According to HISS, the (10$\bar{1}$0) rhombohedral YNi$_4$Ga$_2$Al surface (space group #166) (5.8 Å thick film) has a workfunction of 4.10 eV.
At the r2SCAN meta-GGA level, Pt substituting for Ni in Nb6NiAu (space group Pm-3) (1 in 4) shows a ΔE$_{sub}$ of -1.74 eV.
At the r2SCAN meta-GGA level, Ti3Cu2Ga (space group P4/mmm) shows a unit-cell parameter a of 2.810 angstrom, a lattice parameter c of 11.04 angstrom, a mass density of 6.483 g/cm3, a mean NN distance of 2.693 angstrom and a minimum atomic pair distance r$_{min}$ of 2.669 angstrom.
According to r2SCAN meta-GGA, a (010)-oriented film of Sc$_5$HfZn$_6$ (slab thickness ca. 14 Å, Miller indices {110} in the underlying cubic lattice, Y substitution at the outermost Sc positions) has a DOS within ~0.2 eV of E$_F$ of 0.909 states/eV per atom.
According to DFT-LDA, a Sn dopant on an As site (SnAs) in monoclinic Sc$_4$PAsSb$_2$ (space group #10) (substituted fraction x = 1/4) has a DOS within ~0.4 eV of E$_F$ of 0.281 states/eV per atom.
At the HSE06 hybrid DFT level, a neutral Cs vacancy in CsBiSTe (space group R3m) (28-atom cell) shows a calculated largest spacing between adjacent energy levels near the Fermi level of 1.852 eV and a calculated energy gap between occupied and unoccupied states of 0.000 eV.
At the HSE06 hybrid DFT level, rhombohedral SrSnO$_3$ (strontium tin oxide) (space group #167) shows a mean atomic volume of 13.2 Å³ per atom. As measured, SrSnO3 (Pnma) has a volume of 13.07 Å³/atom (diffraction).
According to r2SCAN meta-GGA, the (11$\bar{2}$0) rhombohedral TlO$_3$Cl surface (space group #160) (6.0 Å thick film) has a mean NN distance of 1.746 angstrom, a vertical distance between the film's topmost and bottommost nuclei of 4.949 angstrom and a minimum atomic pair distance r$_{min}$ of 1.477 angstrom.
At the r2SCAN+rVV10 level, CrAsS4 (space group C2/m) shows a net magnetic moment μ of 0.50 μB per atom.
At the r2SCAN meta-GGA level, the (11$\bar{2}$0) hexagonal TaSnSe$_2$ surface (space group #194) (5.1 Å thick film) shows a DOS within ~0.2 eV of E$_F$ of 0.531 states/eV per atom.
According to HSE06 hybrid DFT, the (110) tetragonal FrInO$_2$ surface (space group #122) (15.7 Å thick film) has a mean NN distance of 2.268 angstrom, a vertical distance between the film's topmost and bottommost nuclei of 14.57 angstrom and a minimum atomic pair distance r$_{min}$ of 1.931 angstrom.
According to DFT-LDA, the (100) tetragonal HfCoSi surface (space group #129) (9.2 Å thick film) has a DOS within ~0.2 eV of E$_F$ of 0.703 states/eV per atom.
According to DFT (PBEsol), a neutral Se vacancy in CuAsSe (space group Pnma) (24-atom cell, from the pure elements) has an E$_f$ of 2.13 eV.
At the MACE-MPA-0 (machine-learned potential) level, the (110) monoclinic La$_3$Pt$_2$Cu$_4$ surface (space group #12) (7.9 Å thick film) shows an E$_{surf}$ of 1.06 J/m2.
According to r2SCAN meta-GGA, BBr2KO3Zn2 (space group R32, rhombohedral) has a unit-cell parameter a of 4.967 angstrom and a lattice parameter c of 28.36 angstrom. In experiments on it, a = 4.962, c = 28.199 Å (293 K, X-ray diffraction).
At the r2SCAN meta-GGA level, a neutral vacancy on the Ba sublattice (VBa) in tetragonal Ba$_2$IrAgN (space group #123) (30-atom simulation cell, with respect to the elemental phases) shows an E$_f$ of 2.50 eV.